Computed values

| formula | symmetry | method | volume [Å³ per atom] | experiment |
|---|---|---|---|---|
| tetragonal ordered Hg0.5Zn0.5Se | I-42d, #122 | PET-OMat-S (machine-learned potential) | 26.9 | - |
| Sc3InBi2O4 | Amm2 | HSE06 | 17.8 | - |
| monoclinic Ge4Nb4Pd3Pt | Pm, #6 | r2SCAN+SOC | 15.9 | - |
| orthorhombic CuIn3La | Fmm2, #42 | BEEF-vdW | 25.1 | - |
| alpha-NiS | P63/mmc | LDA | 12.5 | volume 13.60 Å³/atom (diffraction) |
| monoclinic LaNi4Y2Zn2 | C2/m, #12 | r²SCAN | 18.1 | - |
| Ca6SnGeO2 | Pmma | r²SCAN | 21.7 | - |
| hexagonal Pd2Sc3Zn3 | P-62m, #189 | r2SCAN+D3(BJ) | 17.6 | - |
| monoclinic ordered Mg2TiSi0.5Ge0.5N4 | Pm, #6 | r²SCAN | 11.8 | - |
| orthorhombic GePbSi4Sn6 | C222, #21 | r²SCAN | 29.1 | - |
| tetragonal Sc2SnZr | P4/mmm, #123 | PET-MAD-S 1.6 (machine-learned potential) | 22.5 | - |
| monoclinic MoNiRu | P21/m, #11 | PET-OMat-S (machine-learned potential) | 13.4 | - |